Simulation summary

Measurements on InP (F-43m) find a shear modulus of 36.5 GPa (zincblende, isotropic polycrystal average), a Young's modulus of 86 GPa, a C11 of 101 GPa, a C12 of 56 GPa and a C44 of 46 GPa (single crystal, 298 K). zinc-blende indium monophosphide (F-43m, #216) was studied in PBEsol, where its G_VRH equals 32.03 GPa, its aggregate Young's modulus Y (VRH) equals 82.82 GPa, its elastic constant C11 equals 94.41 GPa, its elastic constant C12 equals 52.69 GPa and its elastic constant C44 equals 42.71 GPa. VTaTiC3 (P3m1) was studied in SevenNet-l3i5 (machine-learned potential), where its G_VRH equals 162.5 GPa, its aggregate Young's modulus Y (VRH) equals 408.8 GPa, its elastic constant C11 equals 500.9 GPa, its elastic constant C12 equals 178.8 GPa, its elastic constant C13 equals 184.3 GPa and its elastic constant C33 equals 440.3 GPa. As1 Cl1 Cu1 Ga1 (I212121, #24) was studied in PET-OMAD-S (machine-learned potential), where its G_VRH equals 20.51 GPa and its aggregate Young's modulus Y (VRH) equals 53.82 GPa. Co3 Ni3 Pt2 (P4mm, #99) was studied in EAM (force field), where its G_VRH equals 60.83 GPa, its aggregate Young's modulus Y (VRH) equals 165.7 GPa, its elastic constant C11 equals 243.2 GPa, its elastic constant C12 equals 179.3 GPa, its elastic constant C13 equals 179.3 GPa and its elastic constant C33 equals 242.0 GPa. In experiments on InN (wurtzite, P63mc), the Knoop hardness is 1140 kgf/mm², or 11.18 GPa. indium mononitride (InN) (F-43m, #216) was studied in GFN1-xTB (tight binding), where its G_VRH equals 30.73 GPa, its aggregate Young's modulus Y (VRH) equals 81.44 GPa, its energy difference ΔE with respect to the wurtzite phase equals -9.61 meV per atom, its Voigt-Reuss-Hill Poisson ratio ν_VRH equals 0.325, its calculated Vickers hardness (empirical relation) equals 4.641 GPa and its aggregate compressional wave velocity VP equals 4.392 km/s. Experimentally, SnS (Pnma) has a shear modulus of 23.1 GPa (at room temperature, from the speeds of sound, on a sintered polycrystal) and a Young's modulus of 39.6 GPa (ultrasonic pulse echo). Within vdW-DF2, herzenbergite (stannous sulfide) is found to have a G_VRH of 10.25 GPa and an aggregate Young's modulus Y (VRH) of 26.42 GPa. Zr4In2BO (P-3m1) was studied in PET-OMat-S (machine-learned potential), where its G_VRH equals 41.32 GPa, its aggregate Young's modulus Y (VRH) equals 107.8 GPa, its elastic constant C11 equals 130.1 GPa, its elastic constant C12 equals 56.29 GPa, its elastic constant C13 equals 76.49 GPa and its elastic constant C33 equals 162.7 GPa. WSiC2 (P3m1) (P3m1 order with 38% unlike pairs) was studied in PET-OMat-S (machine-learned potential), where its G_VRH equals 76.12 GPa, its aggregate Young's modulus Y (VRH) equals 204.4 GPa, its ω_max(Γ) of the simulation cell equals 807.3 1/cm and its ΔE vs. P63mc order equals -27.91 meV per atom.